MACE-MPA-0 (machine-learned potential) run on scheelite-type CaMoO4 in I41/a, biaxially strained by +2% in the (110) plane finished: strain energy = 3.862 meV/atom, average in-plane stress (tensile positive) = 2.179 GPa
HSE06 run on rhombohedral CsLi2RhCl6 in R-3, at p = 6 GPa finished: cell volume per atom = 22.4 Å^3/atom
PBEsol run on monoclinic Ag2Se3Mo3O16 in C2 finished: cell volume per atom = 13.8 Å^3/atom
r²SCAN run on tetragonal AgMg2GaS4 in I-42m, in the AgCd2GaS4 lattice finished: theoretical minimum direct band gap = 2.508 eV
HSE06 run on monoclinic ordered MgLaAuSi1.5Ge0.5 in C2 finished: formation energy from the elements = -0.67 eV atom⁻¹
SevenNet-l3i5 (machine-learned potential) run on monoclinic TiNbAl6 in C2/m (remark: without LO-TO splitting) finished: highest Γ-point phonon frequency = 329 1/cm
optB86b-vdW run on rhombohedral MgZr2N in R3m finished: theoretical band gap = 0.00 eV
WC run on HfHgTe2 in P3m1 finished: density of states within about 0.2 eV of the Fermi energy = 0.189 states/eV per atom, mean Fermi velocity ⟨v_F⟩ = 4.198 10⁵ m/s
TASK run on Hf5Ga2C3 in R-3m, at 8 GPa finished: density of states within about 0.2 eV of the Fermi energy = 0.197 states/eV per atom
PBEsol run on rhombohedral KCuCl2 in R-3m, biaxially strained by +2% in the (0001) plane, cell otherwise fixed finished: frequency of the lowest Γ-point optical mode (negative values denote imaginary frequencies) = 78.40 1/cm, ε_∞ (isotropic average) = 2.264, orientationally averaged refractive index in the long-wavelength limit = 1.505, extraordinary minus ordinary refractive index = 0.143
PET-OMat-S (machine-learned potential) run on LaInSe2 in Pmn21 finished: frequency of the lowest Γ-point optical mode (negative values denote imaginary frequencies) = 40.58 1/cm
PBEsol run on Mo2RuAl in Immm finished: formation energy from the elements = -0.29 eV atom⁻¹
PBEsol run on LaScPt2Zn in I-4m2, +1.5% biaxial strain in the (001) plane (remark: without LO-TO splitting) finished: highest Γ-point phonon frequency = 243 1/cm
r²SCAN run on chalcopyrite ZnSnAs2, biaxially strained by +1% in the (001) plane finished: theoretical band gap = 0.22 eV [experimental value: unstrained ZnSnAs2 (I-42d): band gap 0.7 eV (polycrystal, thermal gap from Arrhenius slope of high-temperature conductivity)]
PBEsol run on orthorhombic MgB2C2 in Pnnm finished: cell volume per atom = 9.2 Å^3/atom
PET-MAD-S 1.6 (machine-learned potential) run on rhombohedral PdAu2Sn4 in R-3m, +1% [0001] uniaxial strain finished: strain energy = 0.675 meV/atom, applied uniaxial stress (σ > 0 for tension) = 0.901 GPa
PBEsol on HSE06 bands+SOC run on tetragonal AgAlSe2 in P-4m2 finished: in-plane (ab) hole mobility at room temperature = 40.70 cm²/Vs, hole mobility μ_h along [001] at room temperature = 45.09 cm²/Vs, μ_p (∥ strained plane, avg., 300 K) = 40.70 cm²/Vs, hole mobility perpendicular to the strained plane at room temperature = 45.09 cm²/Vs
optB88-vdW run on cubic Pt6ZnSb in Fm-3m (remark: doubtful: it includes the strain energy of another functional's geometry) finished: formation energy from the elements = -0.14 eV atom⁻¹
PBEsol+DMFT run on La2NiSi in R3m finished: largest long-lived d-shell local moment in the paramagnetic state = 0.052 Bohr magnetons, max. d-shell μ_inst = 1.032 Bohr magnetons, quasiparticle mass enhancement = 1.085
LDA run on HgCd3STe3 in R3m finished: cell volume per atom = 31.2 Å^3/atom
r²SCAN run on orthorhombic Sc4YAlN6 in Amm2 finished: theoretical minimum direct band gap = 0.794 eV
r²SCAN run on monoclinic ordered In0.2Ga0.4Al0.4N in Cm (remark: doubtful) finished: direction-averaged hole mass m_h (harmonic mean) = 0.967 m_0
r²SCAN run on monoclinic Ba2CaAl2As4 in C2/m finished: transverse sound velocity v_t of the polycrystalline aggregate = 2.457 km s⁻¹, θ_D from elastic constants = 270.2 K
HLE17 run on monoclinic Mg6SSe5 in C2/m (remark: doubtful) finished: electron effective mass m* = 0.33 m_0